| crystal | space group | system | theory | remark | result | lab value |
|---|---|---|---|---|---|---|
| hcp La | - | (0001)-plane biaxial strain: +1.6%, cell clamped out of plane | BLYP | - | average DOS within approximately ±0.2 eV of the Fermi level 2.216 states/eV per atom; E_strained − E_unstrained 4.287 meV atom⁻¹; average in-plane stress (tensile positive) 0.896 GPa | - |
| ZrO2 | P42/nmc, No. 137 | +1.2% [001] uniaxial strain | MACE-MPA-0 (machine-learned potential) | - | E_strained − E_unstrained 1.309 meV atom⁻¹; σ_uniaxial (tensile > 0) 2.899 GPa | - |
| ilmenite TiFeO3 | R-3 | +4.5% shear strain between [1-100] and [0001] | PET-OMat-S (machine-learned potential) | - | E_strained − E_unstrained 2.252 meV atom⁻¹; shear stress σ_s 1.641 GPa | - |
| ordered W0.5Mo0.5Te2 | - | sheet, uniaxial Δa/a_0 = +6%, with a the shortest lattice vector | DFT-PBE | - | harmonic average of the effective mass of holes over crystal directions 0.495 m_e; σ_2D (uniaxial, tensile positive) 3.678 N/m | - |
| HfSeO | - | sheet, both in-plane lattice constants changed by +0.5% | DFT-PBEsol | without LO-TO splitting | ω_max(Γ) 450 cm⁻¹ | - |
| antifluorite Na2S | - | under biaxial strain of -0.5% in the (001) plane | PBE0@PBE | - | theoretical smallest direct gap 4.107 eV | - |
| IrCu2 | I4/mmm, No. 139 | under biaxial strain of -0.5% in the (110) plane | AM05 | - | average DOS within approximately ±0.2 eV of the Fermi level 0.890 states/eV per atom; average band velocity magnitude at E_F 3.768 10⁵ m/s; E_strained − E_unstrained 0.508 meV atom⁻¹; average in-plane stress (tensile positive) -1.309 GPa | - |
| WO3 | Pm-3m, No. 221 | - | PET-MAD-S 1.6 (machine-learned potential) | without LO-TO splitting | ω_max(Γ) 553 cm⁻¹ | - |
| cubic AlN | F-43m, No. 216 | - | hybrid DFT (HSE06) | - | theoretical smallest direct gap 5.497 eV | AlN (F-43m): smallest direct gap = 5.93 eV (film, spectroscopic ellipsometry) |
| MnFeCoPd | Pmm2, No. 25 | lattice fixed to that of MnFeCoNi | RPBE | - | magnetization M 0.00 μ_B/atom | - |
| Co3Cu4Pt | P3m1 | - | DFT-PBE | - | average DOS within approximately ±0.2 eV of the Fermi level 0.600 states/eV per atom; spin polarisation near the Fermi level -45.16 %; largest on-site spin moment 1.685 μB | - |
| NbTiMoN3 | Amm2 | -1.6% biaxial strain in the (001) plane | LAK | - | theoretical VBM–CBM gap 0.00 eV | - |